First-principles data

Crystal; Symmetry; Case; Theory; Remark; Result; lab value
Na5O5Ta; C2/c, monoclinic; temperature: 300; Boltzmann equation in the hybrid HSE06; -; "mean lattice thermal conductivity at 300 K by the Boltzmann equation in HSE06 2.77 W/(m K); lattice thermal conductivity in its worst direction at 300 K by the Boltzmann equation in HSE06 2.27 W/(m K); ratio of the best direction's lattice thermal conductivity to the worst's at 300 K by the Boltzmann equation in HSE06 1.50; mean width of the phonons, as a share of their frequency, at 300 K by the Boltzmann equation in HSE06 3.59 %; share of the lattice thermal conductivity that is tunnelling between modes at 300 K by the Boltzmann equation in HSE06 16.55 %"; -
BiRhTe; P2_13, cubic; temperature: 300; Boltzmann equation in the hybrid HSE06; -; "mean lattice thermal conductivity at 300 K by the Boltzmann equation in HSE06 11.74 W/(m K); lattice thermal conductivity in its worst direction at 300 K by the Boltzmann equation in HSE06 11.74 W/(m K); ratio of the best direction's lattice thermal conductivity to the worst's at 300 K by the Boltzmann equation in HSE06 1.00; mean width of the phonons, as a share of their frequency, at 300 K by the Boltzmann equation in HSE06 0.32 %; share of the lattice thermal conductivity that is tunnelling between modes at 300 K by the Boltzmann equation in HSE06 0.56 %"; -
AlS; R3m, rhombohedral; temperature: 300; Boltzmann equation in the hybrid HSE06+D3; -; "mean lattice thermal conductivity at 300 K by the Boltzmann equation in HSE06 38.93 W/(m K); lattice thermal conductivity in its worst direction at 300 K by the Boltzmann equation in HSE06 4.29 W/(m K); ratio of the best direction's lattice thermal conductivity to the worst's at 300 K by the Boltzmann equation in HSE06 13.12; mean width of the phonons, as a share of their frequency, at 300 K by the Boltzmann equation in HSE06 0.55 %; share of the lattice thermal conductivity that is tunnelling between modes at 300 K by the Boltzmann equation in HSE06 0.11 %"; -
delafossite CuFeO2; R-3m, rhombohedral; temperature: 300; Boltzmann equation in the hybrid HSE06; without scattering by spins; "mean lattice thermal conductivity at 300 K by the Boltzmann equation in HSE06 24.00 W/(m K); lattice thermal conductivity in its worst direction at 300 K by the Boltzmann equation in HSE06 17.87 W/(m K); ratio of the best direction's lattice thermal conductivity to the worst's at 300 K by the Boltzmann equation in HSE06 2.03"; thermal conductivity = 8.6 W/(m K) (301 K)